Computed values

HHgOF [Pnma]
functional: AM05
volume: 13.0 Å³/atom
expt.: HHgOF (P212121): volume = 12.59 Å³/atom (diffraction)

LuBi$_{2}$O$_{4}$Cl [No. 123]
functional: r²SCAN
volume: 16.4 Å³/atom
expt.: volume = 16.18 Å³/atom (diffraction)

LiYTe$_{2}$ [No. 123]
functional: HSE06
volume: 28.4 Å³/atom

B2 VRu [No. 221], (110) biaxial strain, ε = +2%
functional: PET-OMat-S (machine-learned potential)
volume: 13.8 Å³/atom
expt.: unstrained VRu (Pm-3m): volume = 13.50 Å³/atom (diffraction)

YZrN$_{2}$ [No. 12]
functional: PET-OMAD-S (machine-learned potential)
volume: 12.8 Å³/atom

roquesite (copper indium sulfide), (001) biaxial strain, ε = +3%
functional: r2SCAN+D3(BJ)-ATM
volume: 21.3 Å³/atom
expt.: unstrained CuInS2 (I-42d): volume = 21.04 Å³/atom (diffraction)

C$_{2}$H$_{3}$AgClN [No. 11], pressurized to 3 GPa
functional: PET-OMat-S+D3(BJ) (machine-learned potential)
volume: 11.5 Å³/atom

NiCo$_{2}$Cd$_{3}$ [No. 123]
functional: PET-OMat-S (machine-learned potential)
volume: 15.3 Å³/atom

Mg2Cd2S3Se [P3m1]
functional: PBEsol
volume: 24.5 Å³/atom

rhombohedral tungsten disulphide, pressurized to 2 GPa
functional: r2SCAN+rVV10
volume: 17.4 Å³/atom
expt.: WS2 (R3m) at ambient pressure: volume = 17.74 Å³/atom (diffraction)

CaMgAg [I4mm]
functional: PBEsol
volume: 23.7 Å³/atom

Ba$_{2}$GaO$_{3}$Cl [No. 129]
functional: BEEF-vdW
volume: 18.6 Å³/atom

SrCaRu4P4 [Cmmm]
functional: LDA
volume: 16.1 Å³/atom

Sc$_{2}$CoIn [No. 123], (100) biaxial strain, ε = -0.5%
functional: PBEsol
volume: 18.1 Å³/atom

Ag$_{3}$Pt$_{5}$ [No. 38]
functional: PBEsol
volume: 15.6 Å³/atom

Ta$_{2}$WSiC$_{4}$ [No. 156], (0001) biaxial strain, ε = -1.6%
functional: MACE-MPA-0 (machine-learned potential)
volume: 12.6 Å³/atom

BaCa$_{3}$Zn$_{4}$Ge$_{4}$ [No. 12], uniaxial [001] strain of -0.8%
functional: r²SCAN
volume: 23.1 Å³/atom

Zr$_{2}$GaN [No. 166]
functional: PET-OMat-S (machine-learned potential)
volume: 16.2 Å³/atom

In2B2PSb3 [R3m]
functional: r²SCAN
volume: 23.8 Å³/atom

WC-type molybdenum phosphide
functional: r²SCAN
volume: 14.4 Å³/atom
expt.: volume = 14.35 Å³/atom (diffraction)

TiHf$_{3}$SSe$_{7}$ [No. 156]
functional: r2SCAN+D3(BJ)
volume: 24.1 Å³/atom

TiIrRhPt [No. 47]
functional: r²SCAN
volume: 14.4 Å³/atom

PtAu2Zn [P4mm]
functional: PBEsol
volume: 15.5 Å³/atom

BeTe [Fm-3m]
functional: PBEsol
volume: 18.7 Å³/atom